aluminum nitride [No. 216], under biaxial strain of +1% in the (001) plane by HSE03 => theoretical smallest direct gap 5.191 eV [expt.: AlN (F-43m): smallest direct gap = 5.93 eV (film, spectroscopic ellipsometry)]
As2 Ba1 Mg2 O8 [No. 148] by DFT (LDA) => theoretical smallest direct gap 3.748 eV
Ba2BiTaO6 [C2/m], -1% uniaxial strain along [001] by DFT-PBEsol => theoretical smallest direct gap 2.453 eV [expt.: Ba2BiTaO6 (R-3): band gap = 3.2 eV (film, 40 nm, optical absorption)]
Ge1 Hf2 O8 Ti1 [No. 21], lattice parameters set to Hf2SnGeO8 values by DFT-r2SCAN => theoretical smallest direct gap 3.215 eV
Cd1 Mg1 S2 [No. 160] by WC => theoretical smallest direct gap 1.758 eV
Ca6 Ge1 O8 [No. 225] by DD-r2SCANH => theoretical smallest direct gap 5.522 eV
barium orthogermanate [No. 139], lattice parameters set to Ba2SnO4 values by sX-LDA => theoretical smallest direct gap 3.658 eV
N3 Sc2 Y1 [No. 71] by DFT-HSE06 => theoretical smallest direct gap 1.537 eV
sodium tetraiodoindate [No. 82] by DFT-HSE06 => theoretical smallest direct gap 3.744 eV
O9 Pb3 Sn1 Zr2 [No. 156], lattice parameters set to Pb3Zr2TiO9 values by DFT-HSE06 => theoretical smallest direct gap 4.147 eV
Ag1 Cu1 Ga2 S2 Te2 [No. 5], lattice parameters set to AgCuIn2S2Te2 values by DFT-HSE06 => theoretical smallest direct gap 0.974 eV
cesium hexachloroantimonate(V) [No. 148], under biaxial strain of +1.2% in the (0001) plane by DFT-HSE06 => theoretical smallest direct gap 3.416 eV
O6 Sr1 Te1 Zr1 [No. 149] by GW (G₀W₀@PBEsol) => theoretical smallest direct gap 5.019 eV
silicon carbide [No. 44], under biaxial strain of -1.6% in the (100) plane by AM05 => theoretical smallest direct gap 1.584 eV [expt.: unstrained SiC (cubic, F-43m): smallest direct gap = 6.0 eV (300 K)]
8H-ZnS [P63mc], -3.6% biaxial strain in the (10-10) plane by TASK => theoretical smallest direct gap 3.813 eV [expt.: unstrained ZnS (8H, P63mc): band gap = 3.83 eV]
ilmenite LN, [1-100], [11-20] shear strain component = +3% by HISS => theoretical smallest direct gap 6.359 eV, energy relative to the unstrained cell 1.903 meV/atom, shear stress 1.830 GPa [expt.: unstrained LiNbO3 (R3c): smallest direct gap = 4.0 eV (single crystal, 298 K, direct transition)]